We ran PBEsol on CrZrHfN3 (Imm2, no. 44) (remark: doubtful) and found that its lattice constant a is 3.038 Å, its lattice constant b is 3.537 Å, its lattice constant c is 11.90 Å, its density is 9.443 g/cm³, its mean distance to the nearest neighbour is 1.981 Å and its shortest distance from Cr to its first shell of neighbours is 1.769 Å.
When ordered Sc0.5Ga0.5N (P4/mmm, no. 123) (biaxially strained by +4.5% in the (001) plane) is calculated with PBE, the lattice constant a is 3.256 Å, the lattice constant c is 4.294 Å, the density is 5.205 g/cm³, the mean distance to the nearest neighbour is 2.147 Å, the shortest distance from Sc to its first shell of neighbours is 2.147 Å and the longest distance from Sc to its first shell of neighbours is 2.302 Å.
When ordered Sn0.2Si0.3Ge0.5 (I-4m2, no. 119) is calculated with PBEsol, the lattice constant a is 4.065 Å, the lattice constant c is 28.92 Å, the density is 4.758 g/cm³ and the mean distance to the nearest neighbour is 2.462 Å.
When GaInPAs (P3m1, no. 156) (biaxially strained by -0.5% in the (11-20) plane) is calculated with PBEsol, the lattice constant a is 4.056 Å, the lattice constant c is 6.670 Å, the density is 5.052 g/cm³, the mean distance to the nearest neighbour is 2.423 Å, the shortest distance from As to its first shell of neighbours is 2.474 Å and the longest distance from As to its first shell of neighbours is 2.625 Å.
When TaO2F (P4/mmm, no. 123) is calculated with r²SCAN, the lattice constant a is 3.861 Å, the lattice constant c is 4.071 Å, the density is 6.346 g/cm³ and the mean distance to the nearest neighbour is 1.957 Å.
When Ti4Pt3NiSi8 (Pm) (+2% uniaxial strain along [001]) is calculated with PBE, the lattice constant a is 5.753 Å, the lattice constant b is 3.602 Å, the lattice constant c is 11.95 Å, the density is 7.127 g/cm³, the mean distance to the nearest neighbour is 2.448 Å and the shortest distance from Pt to its first shell of neighbours is 2.408 Å.
When VSi5C6 (P-4m2, no. 115) (at 5 gigapascals) is calculated with PBEsol, the lattice constant a is 3.068 Å, the lattice constant c is 13.10 Å, the density is 3.549 g/cm³, the mean distance to the nearest neighbour is 1.875 Å, the shortest distance from V to its first shell of neighbours is 1.918 Å and the longest distance from V to its first shell of neighbours is 1.918 Å.
We ran PBEsol on Zn2HgCdSe4 (P3m1, no. 156) (biaxially strained by +1% in the (0001) plane) and found that its lattice constant a is 4.176 Å, its lattice constant c is 13.63 Å, its density is 6.125 g/cm³, its mean distance to the nearest neighbour is 2.521 Å, its shortest distance from Cd to its first shell of neighbours is 2.607 Å and its longest distance from Cd to its first shell of neighbours is 2.624 Å.
We ran PBE on La7Pd3 (P63mc) and found that its lattice constant a is 10.40 Å, its lattice constant c is 6.600 Å, its density is 6.932 g/cm³ and its mean distance to the nearest neighbour is 2.995 Å.
When NbTaO5 (P2/m, no. 10) (biaxially strained by +1% in the (100) plane) is calculated with r²SCAN, the lattice constant a is 6.175 Å, the lattice constant b is 3.825 Å, the lattice constant c is 7.414 Å, the density is 6.710 g/cm³, the mean distance to the nearest neighbour is 1.960 Å and the shortest distance from O to its first shell of neighbours is 1.920 Å.
We ran r²SCAN on In3GaSb4 (R3m) and found that its lattice constant a is 4.564 Å, its lattice constant c is 44.79 Å, its density is 5.557 g/cm³ and its mean distance to the nearest neighbour is 2.769 Å.
We ran PBEsol on α-GeTe (R3m, no. 160) (at 6 gigapascals) and found that its lattice constant a is 4.051 Å, its lattice constant c is 9.997 Å, its density is 7.022 g/cm³, its mean distance to the nearest neighbour is 2.798 Å, its shortest distance from Te to its first shell of neighbours is 2.798 Å and its longest distance from Te to its first shell of neighbours is 2.949 Å. Experiment gives GeTe (R3m) at ambient pressure a = 4.16, c = 10.677 Å (powder XRD) and a density of 6.14 g/cm³.
We ran PBE on LuLaMgO4 (I4mm, no. 107) and found that its lattice constant a is 3.857 Å, its lattice constant c is 12.12 Å, its density is 7.411 g/cm³ and its mean distance to the nearest neighbour is 2.065 Å.
We ran r²SCAN on TiHfN (Pmn21, no. 31) (uniaxial strain ε = +0.8% along [010]) and found that its lattice constant a is 3.134 Å, its lattice constant b is 5.228 Å, its lattice constant c is 5.065 Å, its density is 9.619 g/cm³, its mean distance to the nearest neighbour is 2.138 Å and its shortest distance from N to its first shell of neighbours is 2.097 Å.
We ran PBE+D3(BJ) on HfSSe (P3m1, no. 156) (uniaxial strain ε = +3% along [0001]) and found that its lattice constant a is 3.651 Å, its lattice constant c is 6.103 Å, its density is 6.823 g/cm³, its mean distance to the nearest neighbour is 2.581 Å, its shortest distance from Hf to its first shell of neighbours is 2.536 Å and its longest distance from Hf to its first shell of neighbours is 2.671 Å.
We ran PBE on hcp Rh (P63/mmc) (-1% uniaxial strain along [0001]) and found that its lattice constant a is 2.733 Å, its lattice constant c is 4.341 Å, its density is 12.17 g/cm³, its mean distance to the nearest neighbour is 2.683 Å, its shortest distance from Rh to its first shell of neighbours is 2.683 Å and its longest distance from Rh to its first shell of neighbours is 2.733 Å. As measured, unstrained Rh (cubic, Fm-3m) has a density of 12.4 g/cm³.